{"formula": "TiPt3Se8", "sg": "P-3m1, No. 164", "case": "neutral Ti_Pt (site 2 of 2), 36-atom supercell", "xc": "DFT (r2SCAN)", "N(E) within ~0.4 eV of EF [states/eV per atom]": 0.285}
{"formula": "monoclinic yttrium orthoniobate", "case": "La_Nb, on 1 of 4 sublattice sites", "xc": "DFT (r2SCAN)", "calculated width of the largest electronic gap close to EF [eV]": 2.549, "calculated energy gap between occupied and unoccupied states [eV]": 1.145, "measured": "YNbO4 (C2/c): optical gap = 4.4 eV (at an unstated temperature, from Tauc plots of transmittance, on a single crystal)"}
{"formula": "LiSnBr3(010) slab", "sg": "P2_1/m, No. 11", "case": "8.6 Å slab", "xc": "optB88-vdW", "E_vac − E_VBM [eV]": 6.48}
{"formula": "TiNiSi-type MnCoGe(001) slab", "case": "10.5 Å slab", "xc": "DFT (r2SCAN)", "net magnetic moment μ [Bohr magnetons per atom]": 1.48}
{"formula": "Ti3Ge(001) slab", "sg": "Cmcm, No. 63", "case": "9.1 Å slab", "xc": "HSE12s", "N(E) within ~0.2 eV of EF [states/eV per atom]": 0.878}
{"formula": "Hf3S2Te4", "sg": "P3m1", "case": "I substituting for Te (site 1 of 4), 1 in 16", "xc": "r2SCAN+SOC", "remark": "doubtful: it includes the strain energy of another functional's geometry", "energy of substitution [eV]": -0.08}
{"formula": "Mg2Au3Ag3", "sg": "Immm, No. 71", "case": "Ni_Au (14-fold site), on 1 of 12 sublattice sites", "xc": "DFT (r2SCAN)", "N(E) within ~0.4 eV of EF [states/eV per atom]": 0.288}
{"formula": "ScInW2O8", "sg": "P-3m1, No. 164", "xc": "r2SCANh", "threshold energy for strong absorption (10 per micrometer) [eV]": 5.479, "reflectivity at 589 nm [%]": 9.959, "real part of the complex refractive index at 589 nm": 1.922, "k (589 nm)": 0.000, "real part of the complex refractive index at 193 nm": 2.594, "k (193 nm)": 0.776}
{"formula": "TaMnPt2", "sg": "I4/mmm", "case": "(100) surface, 3.9 Å film", "xc": "hybrid DFT (HSE06)", "vacuum work function [eV]": 4.70}
{"formula": "HgZn2Te3", "sg": "Cm, No. 8", "case": "Sb_Te (site 1 of 6), on 1 of 18 sublattice sites", "xc": "DFT (PBEsol)", "calculated width of the largest electronic gap close to EF [eV]": 0.349, "calculated energy gap between occupied and unoccupied states [eV]": 0.000}
{"formula": "SrMgPdGe2", "sg": "I-4m2, No. 119", "xc": "DFT (PBEsol)", "ΔHf [eV per atom]": -0.63}
{"formula": "Sc5Ga2N7", "sg": "C2/m", "xc": "hybrid DFT (HSE06)", "cell volume per atom [A^3/atom]": 10.8}
{"formula": "Hf2ZrSnSe8", "sg": "P2/m, No. 10", "case": "neutral Sn_Hf (site 2 of 2), 24-atom simulation cell, with respect to the elemental phases", "xc": "optB88-vdW", "remark": "doubtful: it includes the strain energy of another functional's geometry", "formation energy E_f [eV]": 3.59}
{"formula": "AgTaSe2S", "sg": "Cmc2_1, No. 36", "xc": "PET-OMAD-S (machine-learned potential)", "cell volume per atom [A^3/atom]": 19.5}
{"formula": "RuNi3Cu2", "sg": "P3m1", "case": "(11-20) surface, 3.8 Å film", "xc": "DFT (PBEsol)", "mean nearest-neighbour distance [angstrom]": 2.364, "film thickness (nucleus to nucleus) [angstrom]": 2.445, "shortest interatomic contact [angstrom]": 2.235}
{"formula": "W3Ag", "sg": "Pm-3m, No. 221", "case": "tungsten-site vanadium, on 1 of 24 sublattice sites", "xc": "DFT (r2SCAN)", "unit cell dimension a [angstrom]": 3.984, "⟨dNN⟩ (dopant site, 12-fold coordination) [angstrom]": 2.807, "per-atom volume change ΔV/V0 [%]": -0.381}